HSE06 gives the (110) surface of Rb2OsF6 in Fm-3m, no. 225 (12.2-Å-thick slab) (remark: doubtful) a calculated smallest direct gap of 1.848 eV.
HSE06 predicts that the (010) surface of YScIn2N4 in P2_1/m, no. 11 (8.3-Å-thick slab) has a calculated smallest direct gap of 0.902 eV.
HSE06 predicts that a (11-20) film of In4P3As (about 10 Å thick ({110} on the underlying cubic axes)) has a calculated smallest direct gap of 1.737 eV.
HSEsol gives CdGa2HfO6 in P-3m1, no. 164 a calculated smallest direct gap of 2.651 eV.
HSE06+D3(BJ) predicts that Mo2S2SeTe in Pm, no. 6 has a calculated smallest direct gap of 1.708 eV and a hole mass (harmonic mean over directions) of 0.990 m_e.
HISS predicts that the (001) surface of pyrite-type GeN2 (11.7-Å-thick slab) has a calculated smallest direct gap of 3.436 eV.
HISS gives the (100) surface of ordered Sr0.8Ca0.2S in I4/mmm, no. 139 (8.4-Å-thick slab) a calculated smallest direct gap of 3.458 eV.
AM05 gives RbKSb2S4 in C2, no. 5 a calculated smallest direct gap of 1.834 eV.
HISS+SOC predicts that the (11-20) surface of PbVAsO6 in P312, no. 149 (10.0-Å-thick slab) has a calculated smallest direct gap of 3.470 eV.
PBEsol gives the (11-20) surface of Cd4ZnSSe4 in R3m, no. 160 (4.2-Å-thick slab) a calculated smallest direct gap of 2.001 eV.
PBEsol predicts that the (010) surface of Rb2HOBr in P2_1/m, no. 11 (6.6-Å-thick slab) has a calculated smallest direct gap of 2.943 eV.
HSE06 predicts that the (010) surface of Cu2GeO3 in Cc, no. 9 (15.9-Å-thick slab) (remark: doubtful: the cells may differ in a second way, such as a distortion that only some of them made, so their differences needn't come from the stated change) has a calculated smallest direct gap of 1.699 eV.
HSEsol predicts that a (110)-cut slab of aluminum selenide (around 7 Å in thickness) has a calculated smallest direct gap of 3.103 eV.
HSE06 predicts that the (11-20) surface of KAcSeTe in R3m, no. 160 (7.0-Å-thick slab) has a calculated smallest direct gap of 2.255 eV.
HSE12 predicts that the (110) surface of In6HgTe4 in P-1, no. 2 (8.1-Å-thick slab) has a calculated smallest direct gap of 1.076 eV.
r2SCAN+D3(BJ)-ATM predicts that a sheet of Ac2SiBr2 in P-3m1 (3 layers) has a calculated smallest direct gap of 0.679 eV.
When bulk Bi2Ti2O7 (pyrochlore, Fd-3m) is measured, the band gap is 2.8 eV (approximate). HSE06 gives the (110) surface of bismuth pyrotitanate in C2/m, no. 12 (5.6-Å-thick slab) a calculated smallest direct gap of 3.882 eV.
HISS gives the (010) surface of Cd3Zn2S3Te2 in Cm (6.3 Å film) a calculated smallest direct gap of 3.043 eV.
vdW-DF-cx gives the (110) surface of antimony oxysulfide in Cmc2_1, no. 36 (14.8-Å-thick slab) a calculated smallest direct gap of 1.560 eV.
r2SCAN gives the (010) surface of AgBi2Se3Cl in P21/m (10.2 Å film) a calculated smallest direct gap of 1.336 eV.
vdW-DF-cx predicts that a sheet of InGa2TeSe2 in Cm (2 layers) has a calculated smallest direct gap of 1.115 eV.
HSE06 predicts that the (010) surface of KCl2 in C2/m, no. 12 (8.7-Å-thick slab) has a calculated smallest direct gap of 3.560 eV.
HSE06 predicts that ZnHfN2 in R-3m, no. 166 has a calculated smallest direct gap of 3.230 eV.
HSE06+D3 predicts that a two-dimensional (2D) nanosheet of WMoSSe3 in Pmc2_1, no. 26 (1 ML) has a calculated smallest direct gap of 2.168 eV.
HSE06 predicts that the (010) surface of Pb3CdSeTe3 in Cm, no. 8 (8.8-Å-thick slab) has a calculated smallest direct gap of 1.489 eV.
HSEsol gives the (100) surface of Sr2In2O5 in C2/m, no. 12 (9.6-Å-thick slab) a calculated smallest direct gap of 3.106 eV.
HSE12+SOC gives the (11-20) surface of KIrS2 in P-3m1, no. 164 (7.3-Å-thick slab) a calculated smallest direct gap of 1.832 eV.
HSE06 gives Rb2GeBr2I2 in I4/mmm, no. 139 a calculated smallest direct gap of 1.758 eV.
HSE06 predicts that WMoO6 in Pm has a calculated smallest direct gap of 3.751 eV.
r2SCAN predicts that a (100) film of BiAlO3 (about 8 Å thick (on the ordered crystal's own axes), with La for the outermost Bi) has a calculated smallest direct gap of 3.307 eV.
When bulk GeI2 (P-3m1) is measured, the band gap is 2.59 eV (optical measurement). HSE06 gives a sheet of GeI2 in P63mc (4 layers) a calculated smallest direct gap of 2.705 eV and a hole mass (harmonic mean over directions) of 1.254 m_e.
HISS predicts that the (11-20) surface of SrZnOTe in P63mc (4.2 Å film) has a calculated smallest direct gap of 3.932 eV.